DFT results

GGA-PBEsol predicts that Ta2SnO6 (space group C2/m, monoclinic) has an incompressibility of 98 GPa.
SevenNet-0 (machine-learned potential) predicts that Au5Ni4 (space group I4/mmm, tetragonal) (remark: doubtful: it relaxed to a cell whose proportions differ from the given one's by over 8%) has an incompressibility of 153 GPa.
BEEF-vdW predicts that ordered Ba0.5Ca0.5P (space group P-6m2, hexagonal) has an incompressibility of 43 GPa.
HSE06 predicts that W (space group Im-3m, cubic) has an incompressibility of 328 GPa. As measured, it has a bulk modulus of 308 GPa (bcc, earlier compression experiment).
PET-OMat-S (machine-learned potential) gives CoNi3Cu3 (space group Imm2, orthorhombic) an incompressibility of 175 GPa.
GGA-PBEsol gives SnZr2STe4Se (space group Cm, monoclinic) an incompressibility of 26 GPa.
GGA-PBEsol predicts that Pd2Au3In (space group Fddd, orthorhombic) has an incompressibility of 168 GPa.
PET-MAD-S 1.6 (machine-learned potential) predicts that Zr5TaRu8Ga2 (space group P2/m, monoclinic) has an incompressibility of 176 GPa.